DFT results

## Sn5Te6 (C2/m)
the Boltzmann equation for a metal (on r2SCAN's electron-phonon coupling, with PBEsol's spin-orbit correction) results
r2SCAN electron mean free path at 300 K, including any spin-orbit correction: 3.1 nm
r2SCAN electron-phonon resistivity at 300 K, SOC-corrected where applicable: 142.70 uOhm cm
r2SCAN resistivity of a square wire of width 8 nm at 300 K, including any spin-orbit correction: 177.1 uOhm cm
Drude relaxation time at 300 K: 5.85 fs
ratio of worst-direction to best-direction resistivity in r2SCAN, after any SOC correction: 1.18
minimum over directions of the phonon-limited resistivity ρ at 300 K (r2SCAN, with SOC correction if any): 132.40 uOhm cm

## Ga2PbTe (No. 122)
Boltzmann equation in r2SCAN+rVV10 results
remark: without scattering by electrons; metallic, and in good metals electrons carry most of the heat; the lattice part leaves out scattering by electrons, so may be too high
κ_ph anisotropy ratio (max/min, 300 K, r2SCAN-BTE): 1.21
smallest principal value of the lattice thermal conductivity tensor at 300 K from the Boltzmann transport equation with r²SCAN: 3.95 W m⁻¹ K⁻¹
mean phonon thermal conductivity κ_ph at 300 K calculated using r2SCAN with van der Waals corrections: 4.51 W m⁻¹ K⁻¹

## wurtzite-derived BeSiN2
r2SCAN results
volume per atom: 8.3 Å³ per atom
measured: volume = 8.36 Å³/atom (diffraction)

## La4B2N5 (No. 12)
optB86b-vdW results
formation energy from the elements: -1.50 eV atom⁻¹